First-principles data

cubic copper (space group Fm-3m), +3% uniaxial strain along [111] by PBEsol -> average volume per atom 11.5 Å3/atom; vs lab value: unstrained Cu (Fm-3m): volume 11.81 Å³/atom (diffraction)
Au1 H1 O2, freestanding sheet by PBE0@PBE -> theoretical minimum direct band gap 4.278 eV
trigonal N3 Sc2 Y1 (space group P-3m1), +1% uniaxial strain along [0001] by PBEsol0 -> theoretical bandgap 1.55 eV
beta-H₂CoO₂, +1.6% biaxial strain in the (0001) plane by LDA (remark: doubtful: the average over energy may be far from the value at the Fermi level itself, and can even change the other way) -> density of electronic states g(E) within roughly 0.2 eV on either side of the Fermi level 0.973 states/eV per atom
rhombohedral Mg1 Se2 Zn1 (space group R3m) by PBE+D3 -> hole effective mass (harmonic mean over directions) 0.311 m_e
orthorhombic Al1 Ga5 P6 (space group C222), +2.4% biaxial strain in the (001) plane by GFN1-xTB (tight binding) -> average volume per atom 22.8 Å3/atom
hexagonal cadmium(II) sulfide (space group P6₃mc), on the lattice of CdSe by Stillinger-Weber (force field) -> polycrystalline shear modulus in the Voigt-Reuss-Hill approximation 36.07 GPa, Young's modulus (Voigt–Reuss–Hill average) 85.23 GPa, stiffness matrix element C11 94.58 GPa, stiffness matrix element C12 21.64 GPa, stiffness matrix element C13 17.59 GPa, stiffness matrix element C33 98.62 GPa; vs lab value: unstrained CdS (B4 (α-ZnS type), P63mc): C13 45.67 GPa (300 K); unstrained CdS (P63mc): Young's modulus 41 GPa (polycrystal, 298 K), C11 90.7 GPa, C12 53.2 GPa; unstrained CdS (hexagonal, P63mc): shear modulus 15 GPa (polycrystal, 293 K), C33 91.83 GPa (single crystal, 298 K)
KHgCl3 (space group Pm-3m) by optB88-vdW (remark: without LO-TO splitting) -> highest-frequency Γ mode without LO–TO splitting 247 1/cm
trigonal C2 Mo1 Si1 (space group P3m1) by PBEsol -> ΔEf 0.27 eV atom⁻¹
monoclinic Eu1 In3 Mg1 Pd1 (space group P2₁/m) by PBE+U -> maximum site-projected spin moment 6.740 μB
cubic In1 Lu3 N1 (space group Pm-3m), on the lattice of Pr3InN by PBEsol -> density of electronic states g(E) within roughly 0.2 eV on either side of the Fermi level 0.428 states/eV per atom
orthorhombic Ge2 Hf1 Ni1 (space group Pmn2₁) by PBE -> density of electronic states g(E) within roughly 0.2 eV on either side of the Fermi level 0.383 states/eV per atom
cubic Al1 Bi2 O6 Ti1 (space group Fm-3m) by PBE (remark: doubtful) -> density of electronic states g(E) within roughly 0.2 eV on either side of the Fermi level 0.330 states/eV per atom
orthorhombic Ir2 Nb1 O8 Ru1 (space group Cmm2) by PET-OMat-S (machine-learned potential) -> average volume per atom 11.3 Å3/atom
orthorhombic Nb1 O8 Ta1 V2 (space group Imm2), -2.4% uniaxial strain along [010] by PBE -> total magnetic moment per atom 0.33 μB per atom
trigonal zinc telluride (space group P3m1) by PBE -> average volume per atom 29.3 Å3/atom; vs lab value: ZnTe (F-43m): volume 28.22 Å³/atom (diffraction)
rhombohedral In1 O6 Sc1 Y2 (space group R3), -1% biaxial strain in the (10-10) plane by PBEsol -> total energy per atom referenced to zero strain 1.972 meV atom⁻¹, direction-averaged in-plane stress σip (positive for tension) -2.205 GPa
trigonal Ge1 O4 Sn1 (space group P-3m1), -1% biaxial strain in the (0001) plane by HSE06 -> theoretical bandgap 3.25 eV
monoclinic Hf1 Se2 Sn1 Te2 (space group C2) by PBE -> theoretical bandgap 0.44 eV
tetragonal Al2 Ni1 Ru1 (space group P4/mmm) by LDA -> density of electronic states g(E) within roughly 0.2 eV on either side of the Fermi level 0.238 states/eV per atom, mean Fermi speed 6.150 10⁵ m/s
trigonal Cd2 Mg1 Te3 (space group P3m1) by PBEsol -> mass per unit volume 5.144 g/cc, nearest-neighbor distance averaged over all atoms 2.803 Å, a 4.583 Å, unit-cell parameter c 22.43 Å, average Cd-site bond length (4 nearest neighbors) 2.812 Å
phenacite-type germanium(IV) nitride, +3% biaxial strain in the (0001) plane by PBEsol -> theoretical bandgap 1.35 eV
κ-Hf₉Mo₄Fe by PBE -> ΔEf -0.14 eV atom⁻¹
C14 Laves phase NbFe2 (space group P63/mmc), -4.5% biaxial strain in the (0001) plane by LDA (remark: doubtful) -> total magnetic moment per atom 0.19 μB per atom
trigonal Au1 Bi1 Cu1 Sn1 (space group P3m1) by PBE -> a 4.444 Å, unit-cell parameter c 5.371 Å, mass per unit volume 10.63 g/cc, nearest-neighbor distance averaged over all atoms 2.737 Å
Zr5CAs4 (space group R-3m), at 6 GPa by PBEsol -> density of electronic states g(E) within roughly 0.2 eV on either side of the Fermi level 0.415 states/eV per atom
rhombohedral yttrium orthoaluminate (space group R-3c) by PBEsol -> ΔEf -3.45 eV atom⁻¹; vs lab value: YAlO3 (perovskite, Pnma): formation enthalpy -1813.4 kJ/mol, or -3.7589 eV/atom (298 K)
α-sodium metaaluminate (space group R-3m), -0.5% uniaxial strain along [1-100] by PBE (remark: doubtful) -> hole effective mass (harmonic mean over directions) 1.058 m_e
InY2AlN4 (space group P-4m2), +1% uniaxial strain along [100], other dimensions held by HSE06@PBE -> theoretical bandgap 1.18 eV
hexagonal Mo1 Se8 W3 (space group P6₃/mmc) by GFN1-xTB (tight binding) -> relative energy E_rel (reference: Pmm2 ordering) 2.216 meV atom⁻¹
trigonal Cu1 O2 Zn1 (space group P3m1) by r2SCAN -> density of electronic states g(E) within roughly 0.4 eV on either side of the Fermi level 0.421 states/eV per atom, spin polarisation near the Fermi level -73.99 %, maximum site-projected spin moment 0.630 μB
orthorhombic Co1 Ir1 Nb1 Ru1 (space group Pmmm) by LDA -> ΔEf -0.35 eV atom⁻¹